At the HSE06+D3(BJ) level, monoclinic HfTiSSe$_3$ (Pm, #6) (shear strain of +4.5% between the [010] and [100] directions) shows a calculated minimum direct band gap of 0.724 eV.

At the mBEEF level, hcp iron (P6$_3$/mmc, #194) shows a mean atomic volume of 9.7 Å3/atom. In experiments on Fe (Im-3m), the volume is 11.76 Å³/atom (298 K, diffraction).

According to GGA-PBEsol, rhombohedral InGa$_3$Al$_3$As$_7$ (R3m, #160) (-2.25% equibiaxial strain in (0001)) has a hole conductivity effective mass (directional harmonic mean) of 0.183 mₑ, a strain energy of 11.60 meV atom⁻¹ and a direction-averaged in-plane stress σ$_{ip}$ (positive for tension) of -3.631 GPa.

At the MACE-MPA-0 (machine-learned potential) level, tetragonal Ti$_3$Mo$_4$ (I4/mmm, #139) shows a Hill shear modulus of 57.50 GPa, an isotropic Young's modulus in the Voigt–Reuss–Hill (VRH) scheme of 156.2 GPa, an elastic constant C$_{11}$ of 334.2 GPa, an elastic constant C$_{12}$ of 100.5 GPa, an elastic constant C$_{13}$ of 122.0 GPa and an elastic constant C$_{33}$ of 292.2 GPa.

At the r²SCAN level, trigonal Lu$_9$Al$_3$O$_2$ (P$\bar{3}$m1, #164) shows a N(E) within ~0.4 eV of E$_F$ of 0.692 states/eV per atom.

At the rev-vdW-DF2 level, Ge7SiC8 (R3m) (at 1 GPa) shows a mean atomic volume of 12.4 Å3/atom.

At the r²SCAN level, orthorhombic Rh$_2$CoAl$_3$ (Cmmm, #65) shows a mean atomic volume of 12.6 Å3/atom.

According to r²SCAN, rhombohedral Ge$_5$SSe$_3$Te (R3m, #160) (R3m configuration, 21% heteroatomic pairs) has a calculated VBM–CBM gap of 0.26 eV.

At the rVV10 level, triclinic C$_6$H$_{22}$Br$_4$N$_2$Sn (P$\bar{1}$, #2) (at 3 GPa) shows a hole conductivity effective mass (directional harmonic mean) of 1.817 mₑ.

At the HSE level, hexagonal TmCuGe (P6$_3$mc, #186) (uniaxial strain ∥ [11$\bar{2}$0]: -1.2%) shows a magnetic moment of 0.67 Bohr magnetons per atom.

At the GGA-PBEsol level, hexagonal Zr$_5$Ta (P$\bar{6}$2m, #189) shows a heat of formation of 0.09 eV/atom.

According to HSE06+D3(BJ), C6H6N2O2Te (P-1) (at 0.5 GPa) has an electron effective mass of 2.09 mₑ.

At the SevenNet-l3i5 (machine-learned potential) level, hexagonal MoNi$_7$ (P$\bar{6}$m2, #187) shows a Hill shear modulus of 65.29 GPa, an isotropic Young's modulus in the Voigt–Reuss–Hill (VRH) scheme of 178.5 GPa, an elastic constant C$_{11}$ of 310.2 GPa, an elastic constant C$_{12}$ of 185.4 GPa, an elastic constant C$_{13}$ of 164.0 GPa and an elastic constant C$_{33}$ of 364.6 GPa.

According to MACE-MPA-0 (machine-learned potential), orthorhombic NbMoCu$_3$Al$_3$ (Pmm2, #25) (remark: without LO-TO splitting) has a highest phonon wavenumber at q = 0 (without LO–TO splitting) of 291 cm-1.

According to SevenNet-0 (machine-learned potential), hexagonal Hf$_3$Co$_2$Ni$_3$ (P$\bar{6}$2m, #189) (remark: doubtful: it relaxed to a cell whose proportions differ from the given one's by over 8%) has a bulk elastic modulus of 165 GPa.

At the DD-RSH-CAM level, F6 Na1 Rh1 Sr1 (P312) ((0001) biaxial strain, ε = +0.8%) shows a calculated minimum direct band gap of 9.406 eV.